Q: What does DFT (PBE) give for GaAlAsSb (R3m) (+1% biaxial strain in the (0001) plane)?
A: The lattice parameter a is 4.265 Å, the unit-cell edge length c is 20.66 Å, the mass per unit volume is 4.490 g/cm3, the nearest-neighbor distance averaged over all atoms is 2.557 Å, the shortest Sb–neighbor distance in the first coordination shell is 2.642 Å and the largest Sb–ligand distance in the first coordination shell is 2.691 Å.

Task: estimate the DFT (PBEsol) result for In₄NPSb₂ (No. 160) (1 GPa).
Answer: lattice parameter a 4.166 Å, unit-cell edge length c 42.31 Å, mass per unit volume 5.857 g/cm3 and nearest-neighbor distance averaged over all atoms 2.487 Å

Task: estimate the PBE+D3(BJ) result for Zr₄SSe₆Te (No. 156) (-0.5% biaxial strain parallel to (0001)).
Answer: lattice parameter a 3.713 Å, unit-cell edge length c 24.41 Å, mass per unit volume 5.687 g/cm3, nearest-neighbor distance averaged over all atoms 2.676 Å, shortest S–neighbor distance in the first coordination shell 2.556 Å and largest S–ligand distance in the first coordination shell 2.556 Å

Q: What does PBE+U give for Gd₃Ir₆GeSi₂ (No. 194)?
A: The lattice parameter a is 5.586 Å and the unit-cell edge length c is 15.50 Å.

Q: What does DFT (PBE) give for Ba₃HfTi₂O₉ (No. 65) (uniaxially strained by -1% along [100])?
A: The lattice parameter a is 5.717 Å, the b is 17.35 Å, the unit-cell edge length c is 4.119 Å, the mass per unit volume is 6.748 g/cm3, the nearest-neighbor distance averaged over all atoms is 2.174 Å and the shortest Hf–neighbor distance in the first coordination shell is 2.060 Å.

Q: What does r2SCAN meta-GGA give for Ni₄SiGe₃ (No. 6) (-1% biaxial strain parallel to (001))?
A: The lattice parameter a is 5.231 Å, the b is 3.366 Å, the unit-cell edge length c is 5.825 Å, the mass per unit volume is 7.785 g/cm3, the nearest-neighbor distance averaged over all atoms is 2.304 Å and the shortest Ni–neighbor distance in the first coordination shell is 2.254 Å.

Task: estimate the PBE+U result for GdRh₃Hg₃Ge₄ (No. 187).
Answer: lattice parameter a 7.854 Å and unit-cell edge length c 3.888 Å

Q: What does r2SCAN meta-GGA give for Mg3SnZr2O9 (Cmmm) (at 12 GPa)?
A: The lattice parameter a is 5.788 Å, the b is 16.72 Å, the unit-cell edge length c is 3.828 Å, the mass per unit volume is 4.643 g/cm3, the nearest-neighbor distance averaged over all atoms is 2.002 Å and the d_avg (Mg site to first-shell neighbours) is 2.270 Å.

Task: estimate the DFT (PBE) result for TiNbAlC (No. 164) (-0.75% biaxial strain parallel to (0001)).
Answer: lattice parameter a 3.069 Å, unit-cell edge length c 13.93 Å, mass per unit volume 5.256 g/cm3, nearest-neighbor distance averaged over all atoms 2.327 Å, shortest Nb–neighbor distance in the first coordination shell 2.171 Å and largest Nb–ligand distance in the first coordination shell 2.171 Å

Q: What does DFT (PBEsol) give for Fe₂Co₃Pt (No. 65) (-1.6% biaxial strain parallel to (100))?
A: The lattice parameter a is 4.148 Å, the b is 11.97 Å, the unit-cell edge length c is 2.758 Å, the mass per unit volume is 11.73 g/cm3, the nearest-neighbor distance averaged over all atoms is 2.376 Å and the shortest Pt–neighbor distance in the first coordination shell is 2.491 Å.

In the lab, Ti5Al2C3 (R-3m) shows a = 3.064, c = 48.23 Å (powder, X-ray diffraction).
Task: estimate the DFT (PBEsol) result for Ti₅Al₂C₃ MAX phase.
Answer: lattice parameter a 3.045 Å, unit-cell edge length c 48.21 Å, mass per unit volume 4.237 g/cm3 and nearest-neighbor distance averaged over all atoms 2.242 Å

Task: estimate the DFT (PBEsol) result for FeCo₂Pd (No. 123).
Answer: lattice parameter a 3.619 Å, unit-cell edge length c 3.633 Å, mass per unit volume 9.775 g/cm3 and nearest-neighbor distance averaged over all atoms 2.559 Å

In the lab, WO3 (P6/mmm) shows a = 7.298, c = 3.899 Å (diffraction). In the lab, WO3 (P21/c) shows a density of 7.16 g/cm³.
Task: estimate the DFT (PBEsol) result for hexagonal WO3 (P6/mmm).
Answer: lattice parameter a 7.407 Å, unit-cell edge length c 3.808 Å, mass per unit volume 6.382 g/cm3, nearest-neighbor distance averaged over all atoms 1.906 Å, shortest O–neighbor distance in the first coordination shell 1.904 Å and largest O–ligand distance in the first coordination shell 1.907 Å

When unstrained WSe2 (2H, P63/mmc) is measured, the density is 9.4 g/cm³. When unstrained WSe2 (hexagonal, P63/mmc) is measured, a = 3.28, c = 12.98 Å.
Q: What does PBE+D3(BJ) give for 2H-tungsten diselenide (+1.5% biaxial strain parallel to (0001))?
A: The lattice parameter a is 3.330 Å, the unit-cell edge length c is 12.72 Å, the mass per unit volume is 9.296 g/cm3, the nearest-neighbor distance averaged over all atoms is 2.545 Å, the shortest Se–neighbor distance in the first coordination shell is 2.545 Å and the largest Se–ligand distance in the first coordination shell is 2.545 Å.

In experiments on unstrained CdSnO3 (ilmenite, R-3), a = 5.454, c = 14.968 Å. In experiments on unstrained CdSnO3 (perovskite type, Pnma), the density is 7.615 g/cm³ (X-ray cell volume).
Q: What does DFT (PBEsol) give for ilmenite-type cadmium metastannate (uniaxially strained by +2.4% along [0001])?
A: The lattice parameter a is 5.462 Å, the unit-cell edge length c is 15.35 Å, the mass per unit volume is 7.010 g/cm3, the nearest-neighbor distance averaged over all atoms is 2.098 Å, the shortest O–neighbor distance in the first coordination shell is 2.063 Å and the largest O–ligand distance in the first coordination shell is 2.238 Å.

Task: estimate the DFT (PBEsol) result for TiCoCuAl (No. 99) (+0.8% biaxial strain parallel to (001)).
Answer: lattice parameter a 2.832 Å, unit-cell edge length c 6.375 Å, mass per unit volume 6.410 g/cm3, nearest-neighbor distance averaged over all atoms 2.504 Å, shortest Co–neighbor distance in the first coordination shell 2.486 Å and largest Co–ligand distance in the first coordination shell 2.513 Å

Task: estimate the r2SCAN meta-GGA result for InCuO (No. 15) (10 GPa).
Answer: lattice parameter a 6.520 Å, b 5.680 Å, unit-cell edge length c 10.78 Å, mass per unit volume 7.051 g/cm3, nearest-neighbor distance averaged over all atoms 1.976 Å and shortest O–neighbor distance in the first coordination shell 1.803 Å

Q: What does DFT (PBEsol) give for PtPdNi₂Ge₄ (No. 6) (-1.2% biaxial strain parallel to (001))?
A: The lattice parameter a is 5.474 Å, the b is 3.480 Å, the unit-cell edge length c is 6.044 Å, the mass per unit volume is 10.23 g/cm3, the nearest-neighbor distance averaged over all atoms is 2.386 Å and the shortest Ge–neighbor distance in the first coordination shell is 2.361 Å.

Q: What does PBE+U give for CuCdMnF₆ (No. 163)?
A: The lattice parameter a is 5.454 Å and the unit-cell edge length c is 9.608 Å.

Task: estimate the DFT (PBEsol) result for ScBi₂FeO₆ (No. 146) (+1.5% biaxial strain parallel to (0001)) (remark: not the ground state).
Answer: lattice parameter a 5.725 Å, unit-cell edge length c 13.90 Å, mass per unit volume 7.758 g/cm3, nearest-neighbor distance averaged over all atoms 2.063 Å, shortest O–neighbor distance in the first coordination shell 1.963 Å and largest O–ligand distance in the first coordination shell 2.538 Å

Task: estimate the DFT (PBEsol) result for MgGeSb2 (Pna21) (+0.5% biaxial strain in the (001) plane).
Answer: lattice parameter a 7.643 Å, b 9.057 Å, unit-cell edge length c 7.263 Å, mass per unit volume 4.498 g/cm3, nearest-neighbor distance averaged over all atoms 2.681 Å and shortest Ge–neighbor distance in the first coordination shell 2.635 Å

Task: estimate the DFT (PBEsol) result for PbCd₃S₄ (No. 160).
Answer: lattice parameter a 4.158 Å, unit-cell edge length c 43.15 Å, mass per unit volume 5.188 g/cm3 and nearest-neighbor distance averaged over all atoms 2.559 Å

Q: What does r2SCAN meta-GGA give for In2TeS (Fmmm) (-1% biaxial strain in the (001) plane)?
A: The lattice parameter a is 6.915 Å, the b is 11.63 Å, the unit-cell edge length c is 11.86 Å, the mass per unit volume is 5.424 g/cm3, the nearest-neighbor distance averaged over all atoms is 2.818 Å and the shortest Te–neighbor distance in the first coordination shell is 2.806 Å.

Task: estimate the DFT (PBEsol) result for Fe₂PBr (No. 166).
Answer: lattice parameter a 3.411 Å, unit-cell edge length c 17.18 Å, mass per unit volume 6.404 g/cm3, nearest-neighbor distance averaged over all atoms 2.322 Å, shortest Br–neighbor distance in the first coordination shell 2.769 Å and largest Br–ligand distance in the first coordination shell 2.769 Å

Q: What does DFT (PBEsol) give for GeSiC (No. 156)?
A: The lattice parameter a is 3.289 Å, the unit-cell edge length c is 8.779 Å, the mass per unit volume is 4.551 g/cm3 and the nearest-neighbor distance averaged over all atoms is 2.008 Å.

Q: What does DFT (PBEsol) give for HfZrNb₂O₈ (No. 6) (uniaxially strained by -0.75% along [001])?
A: The lattice parameter a is 5.356 Å, the b is 3.289 Å, the unit-cell edge length c is 7.750 Å, the mass per unit volume is 7.414 g/cm3, the nearest-neighbor distance averaged over all atoms is 2.063 Å and the shortest Nb–neighbor distance in the first coordination shell is 2.042 Å.

Task: estimate the DFT (PBEsol) result for Ga₆Se₇ (No. 11) (8 GPa).
Answer: lattice parameter a 8.458 Å, b 3.712 Å, unit-cell edge length c 15.79 Å, mass per unit volume 6.618 g/cm3, nearest-neighbor distance averaged over all atoms 2.501 Å and shortest Se–neighbor distance in the first coordination shell 2.450 Å

Q: What does DFT (PBE) give for Rh₃Co₂B₂C₂ (No. 194)?
A: The lattice parameter a is 3.200 Å and the unit-cell edge length c is 20.02 Å.

Task: estimate the DFT (PBE) result for IrCo₅ (No. 38).
Answer: lattice parameter a 4.097 Å, b 2.577 Å, unit-cell edge length c 13.16 Å, mass per unit volume 11.64 g/cm3, nearest-neighbor distance averaged over all atoms 2.488 Å and shortest Co–neighbor distance in the first coordination shell 2.451 Å

Q: What does DFT (PBEsol) give for Co₃NiCu₄ (No. 5) (-1% biaxial strain parallel to (100))?
A: The lattice parameter a is 4.989 Å, the b is 9.797 Å, the unit-cell edge length c is 4.266 Å, the mass per unit volume is 9.500 g/cm3, the nearest-neighbor distance averaged over all atoms is 2.432 Å and the shortest Ni–neighbor distance in the first coordination shell is 2.416 Å.

In experiments on unstrained PdO2 (rutile, P42/mnm), the density is 7.44 g/cm³ (powder, pycnometric).
Task: estimate the DFT (PBE) result for palladium dioxide (No. 141) (uniaxially strained by -1.5% along [001]).
Answer: lattice parameter a 3.989 Å, unit-cell edge length c 9.623 Å, mass per unit volume 6.004 g/cm3, nearest-neighbor distance averaged over all atoms 1.977 Å, shortest O–neighbor distance in the first coordination shell 1.977 Å and largest O–ligand distance in the first coordination shell 2.040 Å

Q: What does DFT (PBEsol) give for Ge₃Si₃P₈ (No. 174)?
A: The lattice parameter a is 9.783 Å, the unit-cell edge length c is 3.735 Å, the mass per unit volume is 2.950 g/cm3 and the nearest-neighbor distance averaged over all atoms is 2.276 Å.